{"compound": "ferroelectric LiTaO3", "space_group": "R3c", "system": "Si substituting for O, 1 in 24", "method": "r2SCAN0", "computed width of the largest electronic gap close to EF [eV]": 3.091, "computed gap between the highest occupied and lowest unoccupied levels [eV]": 2.025, "experimental value": "undoped LiTaO3 (R3c): band gap = 4.53 eV (powder, diffuse reflectance)"}
{"compound": "MgHgS2", "space_group": "P1, No. 1", "system": "magnesium-site zinc (site 1 of 2), 1 of 8 replaced", "method": "HSE06", "computed width of the largest electronic gap close to EF [eV]": 1.987, "computed gap between the highest occupied and lowest unoccupied levels [eV]": 1.987}
{"compound": "SnGeTe2", "space_group": "C2", "system": "neutral Ge vacancy (site 2 of 3), 36-atom cell", "method": "optB86b-vdW", "computed width of the largest electronic gap close to EF [eV]": 0.354, "computed gap between the highest occupied and lowest unoccupied levels [eV]": 0.000}
{"compound": "In5GaN6", "space_group": "Cm", "method": "r2SCAN+D4", "computed width of the largest electronic gap close to EF [eV]": 0.262, "computed gap between the highest occupied and lowest unoccupied levels [eV]": 0.262}
{"compound": "GaAl6As6Sb", "space_group": "Cm, No. 8", "method": "sX-LDA", "computed width of the largest electronic gap close to EF [eV]": 1.299, "computed gap between the highest occupied and lowest unoccupied levels [eV]": 1.299}
{"compound": "wurtzite-stannite Cu2ZnSiSe4", "system": "selenium-site germanium (site 3 of 3), 1 of 16 replaced", "method": "HSE06", "remark": "doubtful: this method may have relaxed the cell to another structure than the given one", "computed width of the largest electronic gap close to EF [eV]": 1.049, "computed gap between the highest occupied and lowest unoccupied levels [eV]": 1.049, "experimental value": "undoped Cu2ZnSiSe4 (wurtz-stannite, Pmn21): band gap = 2.15 eV (indirect, E perpendicular to c, extrapolated to 0 K)"}
{"compound": "karrooite (MgTi2O5)", "space_group": "Cmcm", "system": "V substituting for Ti, 1 in 12", "method": "BLYP", "remark": "doubtful", "computed width of the largest electronic gap close to EF [eV]": 2.156, "experimental value": "undoped MgTi2O5 (pseudobrookite, Cmcm): band gap = 3.4 eV"}
{"compound": "Sr5Bi2O2", "space_group": "P4/mmm, No. 123", "method": "HSE06", "computed width of the largest electronic gap close to EF [eV]": 1.199, "computed gap between the highest occupied and lowest unoccupied levels [eV]": 1.199}